Formula; Space group; System; lab value; Method; Remark; Result
Y2Os5P2; P4/mmm, no. 123; -; -; DFT-PBEsol; -; magnetic moment 0.00 μB/atom
Th2Cu2Sn; P4/mbm, no. 127; -; -; r²SCAN+rVV10; -; "shear modulus 32 GPa; Young's modulus 86 GPa"
Ti4CN3; R-3m, no. 166; -; -; linear response in r²SCAN; -; electron-phonon coupling λ 0.60
Ba4Mn3O10; Cmce, no. 64; -; -; Boltzmann equation in r²SCAN+U; without scattering by spins; "ratio of the best direction's lattice thermal conductivity to the worst's at 300 K by the Boltzmann equation in r2SCAN+U 1.69; lattice thermal conductivity in r2SCAN+U at 300 K in the worst direction 2.27 W/(m K); mean lattice thermal conductivity at 300 K by the Boltzmann equation in r2SCAN+U 3.00 W/(m K)"
ZnIn3AsSe4; P1, no. 1; -; -; r²SCAN+rVV10; -; "least Grüneisen parameter of a zone-centre line above 50 cm⁻¹ -0.10; highest zone-centre line's Grüneisen parameter 0.96; highest Raman-active line's slope with pressure 6.02 cm⁻¹ per GPa; highest zone-centre line's slope with pressure 6.02 cm⁻¹ per GPa; highest vibration at Γ, without the longitudinal shift 234 cm⁻¹; bulk modulus under hydrostatic pressure 37 GPa"
Sc2ZrO5; Cmcm; -; -; DFT-r2SCAN; -; lattice thermal conductivity in its best direction at 300 K by the Boltzmann equation in r2SCAN 14.49 W/(m K)
Sc2Cu17(11-23) surface; R-3m, no. 166; -; -; DFT-r2SCAN; -; surface energy 1.63 J/m2
BiSc4Te3; P63/mmc, no. 194; -; -; DFT-r2SCAN; -; volume 26.1 Å³/atom
Nd3ZnO; Cmcm, no. 63; -; -; DFT-r2SCAN; -; formation energy -1.35 eV/atom
Ni3PdSi4; P21/m; -; -; G₀W₀@r²SCAN; -; "lifetime of electrons at 2 eV by G0W0 9.1 fs; inelastic mean free path of electrons at 2 eV by G0W0 5.3 nm; inelastic mean free path of electrons at 5 eV by G0W0 1.8 nm; lifetime of holes at 2 eV by G0W0 11.0 fs; inelastic mean free path of holes at 2 eV by G0W0 1.7 nm"
byströmite (MgSb2O6); -; -; volume 10.97 Å³/atom (diffraction); DFT-HSE06; -; volume 11.2 Å³/atom
NaCrF4; P21/c, no. 14; -; -; r²SCAN+U; -; "largest atomic moment 2.35 μB; magnetisation 0.00 T; lead of parallel spins over the best other order -3 meV per magnetic atom"
Sc2MgSi2; P4/mbm; -; -; r²SCAN, harmonic; -; "lowest optical phonon at Γ (negative if imaginary) by r2SCAN 155 cm⁻¹; highest phonon at Γ without the LO shift by r2SCAN 447 cm⁻¹; lowest phonon among the waves that double the cell (negative if imaginary) by r2SCAN 104 cm⁻¹; most imaginary phonon (negative, or 0 if there is none) by r2SCAN 0 cm⁻¹; top of the phonon spectrum by r2SCAN 447 cm⁻¹; mean phonon frequency by r2SCAN 240 cm⁻¹"
Pt5ZnP; P4/mmm, no. 123; -; -; DFT-r2SCAN; -; formation energy -0.47 eV/atom
Sc2TiO5; Cmc21, no. 36; -; -; Boltzmann equation in r²SCAN+U+rVV10; -; "share of the lattice thermal conductivity that is tunnelling between modes at 300 K by the Boltzmann equation in r2SCAN+U 6.46 %; lattice thermal conductivity in its worst direction at 300 K by the Boltzmann equation in r2SCAN+U 8.06 W/(m K); ratio of the best direction's lattice thermal conductivity to the worst's at 300 K by the Boltzmann equation in r2SCAN+U 1.25; mean width of the phonons, as a share of their frequency, at 300 K by the Boltzmann equation in r2SCAN+U 2.13 %; mean lattice thermal conductivity in r2SCAN+U with dispersion forces at 300 K 9.4 W/(m K)"
La3Zn3Ga2; Cmcm, no. 63; -; -; DFT-r2SCAN; -; formation energy -0.53 eV/atom
AgCuIn2Te2S2; C2, no. 5; -; -; r²SCAN+rVV10; -; "density 5.59 g/cm³; energy above competing phases 59 meV/atom; cohesive energy 3.39 eV/atom"
Hf3N; R-3c, no. 167; -; -; DFT-r2SCAN; -; "root-mean-square Fermi velocity 3.00 10⁵ m/s; plasma frequency along a 2.57 eV; plasma frequency along b 2.57 eV; plasma frequency along c 3.66 eV"
Bi2Fe4O9; Pbam, no. 55; -; -; Boltzmann equation in r²SCAN+U; without scattering by spins; "ratio of the best direction's lattice thermal conductivity to the worst's at 300 K by the Boltzmann equation in r2SCAN+U 1.34; lattice thermal conductivity in its worst direction at 300 K by the Boltzmann equation in r2SCAN+U 3.14 W/(m K); mean lattice thermal conductivity in r2SCAN+U at 300 K 3.72 W/(m K)"
MgFeGaO4; P4122, no. 91; temperature: 300, mass of: Mg, mass: 300.0; -; Boltzmann equation in r²SCAN+U, with Mg's mass set to 300; without scattering by spins; "lattice thermal conductivity along b at 300 K by the Boltzmann equation in r2SCAN+U, with one element's mass changed 13.97 W/(m K); lattice thermal conductivity along c at 300 K by the Boltzmann equation in r2SCAN+U, with one element's mass changed 15.56 W/(m K)"
Mg3FeSi2O8; Pmc21; -; -; HSE06, on the structure from r²SCAN+U, of the electrons alone, at long wavelengths; -; "birefringence 0.019; refractive index 1.690"
Li2ZrO3; C2/m, no. 12; -; -; DFT-r2SCAN; -; volume 10.3 Å³/atom
AgMgGaTe3; Cm, no. 8; -; -; r²SCAN+rVV10; -; "shear modulus 14 GPa; Young's modulus 38 GPa"
Ge3As2P; C2/m; -; -; r²SCAN+rVV10, Reuss's bound at 300 K; -; Reuss bulk modulus at 300 K by r2SCAN with dispersion forces 21.8 GPa